First-principles data

DFT-PBEsol gives α-magnesium sulphate a mean atomic volume of 11.9 Å³ per atom. As measured, it has a volume of 10.96 Å³/atom (4 K, diffraction).
rVV10 gives PtSe2Cl6 [P-1] a lowest zone-center optical phonon frequency (negative if imaginary) of 45.24 1/cm.
SevenNet-0+D3(BJ) (machine-learned potential) predicts that CaPdO3 [Cmcm, orthorhombic] has a ΔHf of -1.56 eV atom⁻¹.
DFT (LDA) gives ordered ScSe0.5S0.5 [R3m, rhombohedral] a DOS within ~0.4 eV of EF of 0.365 states/eV per atom.